Simulation summary

With HSE06@PBE, we obtain for a (1 1 0)-oriented surface of tetragonal silver thiogallate (film thickness 7.9 Å) a calculated smallest valence-to-conduction band gap at the same k-point of 2.875 eV. Experimentally, bulk AgGaS2 (I-42d) has a band gap of 2.67 eV (powder, UV-visible diffuse reflectance).